Computed values

compound & symmetry & system & functional & remark & calculated band gap [eV] & lab value \\
\hline
intermetallic Ru4PtNi & P3m1 & - & DFT (r2SCAN) & - & 0.00 & - \\
Hf2TiS4Se2 & P3m1 & - & HSE06+D3 & - & 0.73 & - \\
r-BN & R3m & - & DD-RSH-CAM & - & 6.68 & optical gap 5.95 eV (3-layer polytype, 8 K, micro-photoluminescence) \\
Al8C2S7O & Cm & +0.75% biaxial strain in the (010) plane & DFT (PBEsol) & - & 1.85 & - \\
intermetallic CoNiAgCu & Pmm2 & - & TM & - & 0.00 & - \\
stannite Cu2HgSnS4 & - & -3% biaxial strain in the (001) plane & r2SCAN+D3(BJ) & doubtful: the gap is so narrow that the bands may be crossed or inverted & 0.04 & unstrained Cu2HgSnS4 (I-42m): band gap 0.83 eV (powder, UV/Vis/NIR diffuse reflectance) \\
manganese chromium telluride (MnCr3Te4) & P-42m & - & DFT-LDA & - & 0.00 & - \\
zirconium platinum silicide (ZrPtSi3) & P2/m & - & HSE03 & - & 0.00 & - \\
As2 Cs2 Cu1 K1 Rb2 & R-3m & on the lattice of Cs2Rb2KCuSb2 & r2SCAN+D4 & - & 0.43 & - \\
C10H12N2O8S2 & P-1 & -1% biaxial strain in the (001) plane & r2SCAN+D3(BJ) & - & 3.84 & - \\
palladium silver sulfide (Pd5Ag2S) & I4mm & - & HSE03+SOC & - & 0.00 & - \\
B1 Cu1 Hg1 S4 Zn1 & I-4 & - & AM05 & - & 1.05 & - \\
O1 Pb2 S1 & Pmma & on the lattice of Ba2SO & hybrid DFT (HSE06) & doubtful: so small a gap may close between the k-points & 0.04 & - \\
C4H4N2O3 & P-1 & - & DD-r2SCANH & - & 5.40 & - \\
SrAg2SiS3Se & P1 & - & DFT-LDA & - & 0.39 & - \\
ordered Sr0.5Ca0.5Cu2O2 & I-4m2 & +4.5% shear strain between [100] and [001] & hybrid DFT (HSE06) & doubtful: the cells may differ in a second way, such as a distortion that only some of them made, so their differences needn't come from the stated change & 2.92 & - \\
intermetallic ZrPd5Ag2 & I4/mmm & - & DFT (PBEsol) & - & 0.00 & - \\
silver gallium sulfide (AgGaS2) & P3m1 & -1.5% uniaxial strain along [11-20] & HISS & - & 2.08 & unstrained AgGaS2 (I-42d): band gap 2.56 eV \\
Bi2 Ge1 S4 & I-4m2 & - & r2SCAN+rVV10 & - & 0.00 & - \\
intermetallic Sc2TaCo2 & Cmmm & - & BEEF-vdW & - & 0.00 & - \\
magnesium lead tin sulfide (MgPb3Sn2S6) & P3m1 & - & SG4 & - & 0.00 & - \\
Ag1 Au1 S4 Si1 Zn1 & I-4 & -1% biaxial strain in the (001) plane & DFT (PBEsol) & - & 0.80 & - \\
lead zinc selenide (Pb5ZnSe6) & C2/m & - & HSE12 & - & 1.27 & - \\
NaSbTe2 & P1 & P1 order with 58% unlike pairs & hybrid DFT (HSE06) & - & 1.13 & NaSbTe2 (alloy, Fm-3m): band gap 0.47 eV \\